DFT results

* Mg4Pd7As6 (Im-3m): PBE calculated density 7.34 g/cc, formation energy ΔEcp relative to the most competing phases -29 meV atom⁻¹, E_coh per atom 3.47 eV atom⁻¹, D(EF) 0.47 per eV per atom
* MnO2 (P-31m): r2SCAN+U largest atom-resolved magnetic moment 2.58 Bohr magnetons, net magnetization 0.00 T, E(lowest non-FM order) − E(FM) -29.1 meV per magnetic atom; vs measured: MnO2 (rutile, P42/mnm): ordered moment 2.34 μB (for Mn, neutron scattering)
* NaNi2S2 (I4/mmm): r2SCAN+rVV10 E_f -0.6 eV atom⁻¹
* Tm3Co3Ni4B2 (R3m): PBE bulk modulus B 151 GPa
* Ni2As (Cmc21): r²SCAN calculated density 8.72 g/cc, E_coh per atom 4.30 eV atom⁻¹, D(EF) 0.34 per eV per atom
* ReO2Cl2 (I4/mmm): r2SCAN+rVV10 calculated density 4.93 g/cc, formation energy ΔEcp relative to the most competing phases 5 meV atom⁻¹, E_coh per atom 4.61 eV atom⁻¹, D(EF) 0.24 per eV per atom
* CsRbLi2Si4 (Imma): r²SCAN calculated density 2.41 g/cc, E_coh per atom 3.06 eV atom⁻¹
* Ag2TiBr2F4 (I4/mmm), no spin: r2SCAN+rVV10 computed energy gap 0.0 eV
* LuRuSi (Pnma): PBE cell volume per atom 17 A^3/atom
* Zr6CCl14 (Cmce): r2SCAN+rVV10 computed energy gap 1.4 eV
* BaCaDy2Se4S (Cmcm): PBE cell volume per atom 28 A^3/atom
* InI (Fm-3m): HSE06 computed energy gap 1.7 eV
* Li2V8O5N5 (P-6m2): the learned potential PET-OMATPES, at its own relaxed structure and not DFT's relaxed volume (MLIP only) 8.39 A^3/atom, formation energy ΔEf predicted by a machine-learned interatomic potential (MLIP) for its own relaxed structure -1.882 eV atom⁻¹, ML-predicted energy above hull at the ML-relaxed geometry 34 meV atom⁻¹
* RaCu2S2 (I4/mmm): HSEsol computed minimum direct band gap 1.54 eV, calculated density 7.15 g/cc, formation energy ΔEcp relative to the most competing phases -28 meV atom⁻¹
* KBaAl4Si4 (P4/mmm): r²SCAN shear modulus G 17 GPa, elastic modulus 43 GPa
* Mn2FeNbO6 (R3): r2SCAN+U calculated density 5.22 g/cc
* GdCoC4 (Cmmm): r²SCAN (remark: the magnetic order is undecided) magnetic moment per atom 1.2 Bohr magnetons per atom
* RbAgCuF6 (C2/c): a study of an altermagnet's splitting in HSE06 (with r2SCAN+rVV10's k-mesh correction) mean altermagnetic spin-splitting energy calculated with the HSE06 hybrid functional 0.032 eV
* Gd6N3Cl4F5 (P-4m2): r²SCAN cell volume per atom 17 A^3/atom
* Ba5In4Te4S7 (Imm2): DD-r2SCANH with spin-orbit coupling computed energy gap 2.5 eV; vs measured: band gap 2.13 eV (optical absorption edge)
* Co2TaGa (Fm-3m): PBE E_f -0.3 eV atom⁻¹
* CaPtSc2O5 (Cmcm): HSE06 computed minimum direct band gap 3.08 eV
* Be2(SO4)F2 (C2): PBE cell volume per atom 11 A^3/atom
* Ba2SiO3(CO3) (P1): HSE06 computed minimum direct band gap 6.58 eV